1. Mg2CdZnSe4 (space group R3m): MGGAC electron effective mass 0.27 m_e
2. tantalum(V) oxide (space group Pmmn, orthorhombic): HSE06 hybrid DFT calculated minimum direct band gap 4.453 eV; vs expt.: Ta2O5 (Amm2): band gap = 4.0 eV (powder, diffuse reflectance)
3. silver monoxide (space group P4_2/mmc, tetragonal): MACE-MPA-0 (machine-learned potential) volume 14.9 Å3/atom; vs expt.: AgO (C2/c): volume = 13.33 Å³/atom (diffraction)
4. Al9Pt2Sr (space group P6/mmm, hexagonal): PET-OMat-S (machine-learned potential) Voigt–Reuss–Hill shear modulus 38.75 GPa, E_Hill 100.5 GPa, c11 146.3 GPa, c12 77.73 GPa, c13 46.27 GPa, c33 121.5 GPa
5. AlNaSiO4 (space group I-4, tetragonal): DFT (PBEsol) (remark: without LO-TO splitting) ω_max(Γ) 962 cm^-1
6. elemental chlorine (space group Cmce, orthorhombic): HSE06+D3 volume 31.6 Å3/atom; vs expt.: volume = 29.12 Å³/atom (160 K, diffraction)
7. Zn2La3Si (space group P4/mmm, tetragonal): SevenNet-l3i5 (machine-learned potential) bulk modulus 53 GPa
8. ordered Cd0.75Zn0.25S0.5Te0.5 (space group Pmm2, orthorhombic): rSCAN harmonic average of the effective mass of holes over crystal directions 0.262 m_e
9. Pt2YLaB2N2 (space group P4mm, tetragonal): HSE12s calculated VBM–CBM gap 0.00 eV
10. Cs2RbKF4 (space group P2/m): DFT (PBEsol) (remark: without LO-TO splitting) ω_max(Γ) 244 cm^-1
11. IrTiGe (space group P6_3/mmc, hexagonal): SCAN+rVV10 formation enthalpy -0.85 eV/atom
12. SnCuPd2 (space group I4/mmm, tetragonal), under biaxial strain of -3% in the (010) plane: r2SCAN+SOC DOS near E_F (about ±0.2 eV) 0.334 states/eV per atom, mean Fermi velocity ⟨v_F⟩ 9.300 10⁵ m/s, mean in-plane stress (negative in compression) -3.463 GPa
13. CdZn3SSe3 (space group P3m1): HSE06 hybrid DFT (remark: doubtful: it includes the strain energy of another functional's geometry) formation enthalpy -0.82 eV/atom
14. orthorhombic silicon(IV) sulfide: LDA (VWN) calculated VBM–CBM gap 2.54 eV
15. Li3SbSe2Te2 (space group Cmm2, orthorhombic): GAM (remark: without LO-TO splitting) ω_max(Γ) 320 cm^-1
16. Al2CO (space group R-3m), at 6 GPa: r2SCAN meta-GGA (remark: without LO-TO splitting) ω_max(Γ) 819 cm^-1
17. Zn2CuMgSe4 (space group I-42m, tetragonal): PET-OMAD-S (machine-learned potential) c44 23.90 GPa, VRH Poisson's ratio 0.368, longitudinal sound velocity v_l (polycrystalline) 4.108 km/s, shear sound speed (polycrystalline) 1.879 km/s, Debye temperature derived from elastic moduli 223.1 K
18. tetrafluoroethene (space group P2_1/c, monoclinic), under 3 GPa: vdW-DF3-opt1 volume 10.4 Å3/atom
19. AlNaRb2F6 (space group P-3m1, trigonal): DFT (PBEsol) volume 17.6 Å3/atom
20. ordered Sr0.5Ca0.5ZrO3 (space group Imm2, orthorhombic): r2SCAN meta-GGA volume 13.5 Å3/atom
21. BeLiP (space group R-3m, rhombohedral): PBEsol+D3(BJ) (remark: without LO-TO splitting) ω_max(Γ) 553 cm^-1
22. CuAuCa2P2 (space group P-6m2, hexagonal), (10-10) plane strained biaxially by +1%, remaining dimensions unchanged: DFT (PBEsol) DOS near E_F (about ±0.2 eV) 0.227 states/eV per atom, elastic strain energy 2.082 meV atom⁻¹, mean in-plane stress (negative in compression) 1.693 GPa
23. InGa3N4 (space group Pmm2): GFN1-xTB (tight binding) volume 13.8 Å3/atom
24. AuLa2 (space group R-3m, rhombohedral): HSEsol DOS near E_F (about ±0.2 eV) 1.337 states/eV per atom, mean Fermi velocity ⟨v_F⟩ 2.940 10⁵ m/s
25. Pt3Se6S2 (space group P1): HSE06 hybrid DFT (remark: doubtful: the cell and its end members may not have kept one structure) ΔH_mix relative to Pt3Se8 (R-3) and Pt3S8 (R-3) 3.576 meV atom⁻¹
26. MgZn4S3Se2 (space group R3m): r2SCAN+D3(BJ)-ATM mean electronic dielectric constant ε_∞ 5.395, mean long-wavelength refractive index 2.323, optical anisotropy Δn (n_e − n_o) -0.029
27. rock salt magnesium selenide (space group Fm-3m, cubic), uniaxial [001] strain of +1.2%: HSE06 hybrid DFT calculated VBM–CBM gap 2.57 eV; vs expt.: unstrained MgSe (zinc blende, F-43m): band gap = 4.05 eV (300 K)
28. GaTaTiC (space group P-3m1, trigonal): r2SCAN+SOC DOS near E_F (about ±0.2 eV) 0.284 states/eV per atom
29. Li2AgPS4 (space group I-42m, tetragonal), +2.25% [100]/[001] shear strain: rSCAN calculated minimum direct band gap 2.957 eV
30. HfLi4S4 (space group I-42m, tetragonal): HSE12s c13 16.27 GPa, c33 32.67 GPa, c44 13.08 GPa, VRH Poisson's ratio 0.257, longitudinal sound velocity v_l (polycrystalline) 4.054 km/s, shear sound speed (polycrystalline) 2.319 km/s
31. ordered EuCuSi0.5Ge0.5 (space group P-6m2, hexagonal): HSE06 hybrid DFT (remark: doubtful: it relaxed to a cell whose proportions differ from the given one's by over 8%) calculated VBM–CBM gap 0.00 eV
32. MgZn4Se2Te3 (space group I-4m2): SevenNet-0 (machine-learned potential) lowest optical phonon frequency at Γ (imaginary shown as negative) 40.21 cm^-1